Computed values

According to GGA-PBE, ordered Al0.5In0.5N (#166) (remark: doubtful) has an orientationally averaged effective hole mass (harmonic average) of 0.652 mₑ. According to GGA-PBE, ordered Zr0.5Ti0.5O2 (#31) (+1% isotropic strain within the (001) plane) (remark: doubtful) has an orientationally averaged effective hole mass (harmonic average) of 3.073 mₑ. Experiment gives WS2 (single layer, P63/mmc) a hole mass of 0.39 m_e (monolayer, film, 300 K, parabolic fit of ARPES bands). At the rVV10 level, 2H-WS2 (+3% isotropic strain within the (0001) plane) shows an orientationally averaged effective hole mass (harmonic average) of 0.589 mₑ, a total energy per atom referenced to zero strain of 26.93 meV/atom and a mean biaxial stress (tension positive) of 7.378 GPa. According to GGA-PBE, TiSn3S4Se4 (#156) (remark: doubtful: the gap is so narrow that the bands may be inverted) has an orientationally averaged effective hole mass (harmonic average) of 0.189 mₑ.